Calculated properties

KC3O4N3 (space group C2/m) / HSE06 + spin-orbit coupling / ni at 900 K: 9.3e+15 cm^-3
Ca3EuBr8 (space group R-3m) / r²SCAN+rVV10 / F_vib including zero-point energy at 50 K: 20 meV/atom / F_vib including zero-point energy at 100 K: 13 meV/atom / F_vib including zero-point energy at 200 K: -15 meV/atom / F_vib including zero-point energy at 298 K: -55 meV/atom / F_vib including zero-point energy at 600 K: -221 meV/atom / F_vib including zero-point energy at 1000 K: -502 meV/atom
S2TeY2 (space group Immm, No. 71), temp. 300 K / r²SCAN+rVV10 / phonon thermal conductivity along the a axis: 5.5 W/m·K / κL,b: 5.6 W/m·K / κ_lat (c axis): 3.3 W/m·K
AgAlGeTe4 (space group I-4, No. 82) / r²SCAN+rVV10 and r²SCAN / highest longitudinal piezoelectric constant e: 0.11 C/m² / maximum longitudinal piezoelectric strain coefficient: 2.9 pC/N / highest shear-mode piezoelectric charge coefficient: 8.7 pC/N / hydrostatic piezoelectric strain coefficient (magnitude): 0.0 pC/N / longitudinal piezoelectric g constant maximised over direction: 26.2 mV m/N / maximum thickness-mode electromechanical coupling coefficient k_t²: 0.2 %
LiMnPO4 (space group Cmcm) / r²SCAN+U / cell volume per atom: 10.4 Å³ per atom; vs experiment: LiMnPO4 (Pnma): volume = 10.81 Å³/atom (diffraction)
Ba3Cu2Mg2P4 (space group P-3m1, No. 164) / r2SCAN / cell volume per atom: 24.1 Å³ per atom
BeSe (space group P42/mnm, No. 136), electrons in the conduction band / r²SCAN + spin-orbit coupling / highest power factor normalised by the relaxation time at 600 K with a Seebeck coefficient of magnitude no less than 100 microvolts per K: 16 ×10¹⁰ W/(m K² s) / highest power factor normalised by the relaxation time at 900 K with a Seebeck coefficient of magnitude no less than 100 microvolts per K: 39 ×10¹⁰ W/(m K² s)
AgHg2InS4 (space group I-42m, No. 121) / r²SCAN+rVV10 / hull distance: 23 meV/atom / atomization energy per atom: 2.83 eV per atom / crystallographic density Dx: 6.27 g/cm³ / formation energy with SOC: -0.380 eV per atom
Cd3Te4Zn (space group P-43m, No. 215) / r²SCAN and r²SCAN+rVV10 / ωLO,max: 182 1/cm
Al2C3N6 (space group R-3c, No. 167) / HSE06 / optical dielectric constant: 3.50 / n: 1.87 / birefringence: 0.539 / electronic zero-frequency reflectivity R(0): 0.092 / αe: 12.7 Å³ per formula unit
BaCuO7Te2 (space group Ama2, No. 40), temp. 600 K / r2SCAN / median vg of heat-carrying phonons along the direction of lowest κ: 1.8 km s⁻¹ / median relaxation time τ of the heat carriers in the most thermally resistive direction: 12 ps
Ba6Y2PtRu3O18 (space group P3m1) / HSE06 / optical dielectric constant: 5.14 / n: 2.27 / birefringence: 0.329 / electronic zero-frequency reflectivity R(0): 0.150 / αe: 61.0 Å³ per formula unit
BaMgS2 (space group Pmmn, No. 59), electrons in the conduction band / r²SCAN + spin-orbit coupling / S (900 K, doping 1e+18 cm⁻³): -553 uV/K / S (900 K, doping 1e+19 cm⁻³): -356 uV/K / S (900 K, doping 1e+20 cm⁻³): -171 uV/K
SiTc (space group P213, No. 198) / r2SCAN / intraband plasma frequency Ωp: 3.2 eV / Fermi velocity vF (rms): 0.28 ×10⁶ m/s / N(EF) for both spins: 0.64 per eV per atom / electron–phonon coupling constant λ: 0.57 / electron–phonon transport coupling constant λtr: 0.60 / energy below which phonons contribute 50% of the transport coupling constant λtr: 21 meV
GeSi (space group Pmma, No. 51) / r2SCAN / rms vibrational amplitude of Ge in the a direction at 298 K: 0.080 angstrom / rms displacement u_rms of Ge along [010] at T = 298 K: 0.080 angstrom / √⟨u_c²⟩ of Ge at 298 K: 0.079 angstrom / rms vibrational amplitude of Si in the a direction at 298 K: 0.079 angstrom / rms displacement u_rms of Si along [010] at T = 298 K: 0.081 angstrom / √⟨u_c²⟩ of Si at 298 K: 0.079 angstrom
PtRuSb2Zr2 (space group I-42d, No. 122) / HSE06 + spin-orbit coupling / σ/τ at zero doping and T = 900 K: 0.00054 ×10¹⁸ per Ω m s
MgN2Sn (space group I-42d, No. 122) / r2SCAN (remark: signs depend on the cell's orientation) / electrooptic constant r63: 0.49 pm/V / electrooptic constant r41: 0.31 pm/V
AgFMoO3 (space group P21/m, No. 11), free holes / r²SCAN + spin-orbit coupling / S (300 K, doping 1e+18 cm⁻³): 760 uV/K / S (300 K, doping 1e+19 cm⁻³): 562 uV/K / S (300 K, doping 1e+20 cm⁻³): 365 uV/K / S (300 K, doping 1e+21 cm⁻³): 177 uV/K
KNaNdNbO5 (space group P4/nmm) / r2SCAN / mean phonon frequency ⟨ω⟩ for K atoms: 103 1/cm / mean phonon frequency ⟨ω⟩ for Na atoms: 233 1/cm / mean phonon frequency ⟨ω⟩ for Nd atoms: 133 1/cm / mean phonon frequency ⟨ω⟩ for Nb atoms: 276 1/cm / mean phonon frequency ⟨ω⟩ for O atoms: 407 1/cm
F7VY (space group P21/c, No. 14), temp. 300 K / r²SCAN+U / upper cut-off frequency enclosing 50% of the integrated spectral thermal conductivity κ(ω): 52 1/cm / upper cut-off frequency enclosing 90% of the integrated spectral thermal conductivity κ(ω): 322 1/cm
Si2Se (space group Cmcm) / HSE06 + spin-orbit coupling / intrinsic electrical conductivity in the c direction divided by the relaxation time at 300 K: 6.6e-05 ×10¹⁸ per Ω m s / intrinsic electrical conductivity in the c direction divided by the relaxation time at 600 K: 0.020 ×10¹⁸ per Ω m s / intrinsic electrical conductivity in the c direction divided by the relaxation time at 900 K: 0.17 ×10¹⁸ per Ω m s
Sr2BiInO6 (space group P21/c) / r2SCAN / ωLO,max: 638 1/cm
AsAuBa (space group P63/mmc, No. 194) / r²SCAN+rVV10 / pressure coefficient dω/dp of the highest optical phonon: 6.8 cm-1/GPa / Gruneisen parameter of the highest phonon mode: 2.80 / min. Grüneisen γ (modes ≥ 50 cm-1): -0.1 / modulus of volume elasticity: 59 GPa
SrIr2P2 (space group P3221) / HSE06 + spin-orbit coupling / σ/τ at zero doping and T = 300 K: 0.00031 ×10¹⁸ per Ω m s / σ/τ at zero doping and T = 600 K: 0.11 ×10¹⁸ per Ω m s / σ/τ at zero doping and T = 900 K: 0.94 ×10¹⁸ per Ω m s